DFT results

[HSE06] Ga4PAs2Sb (P-42m): theoretical band gap = 0.90 eV
[HISS] PdRhIn2 (#123): theoretical band gap = 0.00 eV
[AM05] Sc2InAlN4 (R3m), +1.5% biaxial strain in the (0001) plane: theoretical band gap = 0.90 eV
[HSE06] MgHg4STe4 (#44): theoretical band gap = 0.30 eV
[r2SCANh] SnSi3 (#166): theoretical band gap = 0.75 eV
[PBEsol] SrAg5 (P6/mmm), -1.5% biaxial strain in the (11-20) plane: theoretical band gap = 0.00 eV
[HSE06] Gd2S3-type Sc2O3: theoretical band gap = 4.04 eV; vs expt.: Sc2O3 (Ia-3): band gap 5.9 eV (single crystal)
[HSE06] Sn4GeTe5 (#79): theoretical band gap = 0.70 eV
[evGW0@PBEsol] Hf2ZrSSe5 (#8): theoretical band gap = 1.38 eV
[HSE06] Li2ZrF6 (P-31m): theoretical band gap = 9.04 eV
[HSE06] CaCdBi2S4Br2 (C2/m): theoretical band gap = 2.65 eV
[HSE06] DyPtSi3 (#107): theoretical band gap = 0.00 eV
[r2SCAN] TaNbAs2O10 (Amm2): theoretical band gap = 3.72 eV
[LDA+U] Ce2O2Te (#164): theoretical band gap = 0.75 eV; vs expt.: Ce2O2Te (I4/mmm): optical gap 2.1 eV (roughly, at an unstated temperature, from a diffuse-reflectance Tauc plot, on a powder)
[r2SCAN] RuCoNiAl3 (#99), (110) in-plane biaxial strain of +2%, no out-of-plane cell relaxation: theoretical band gap = 0.00 eV
[HSE06] RbCaH2F (#123): theoretical band gap = 4.24 eV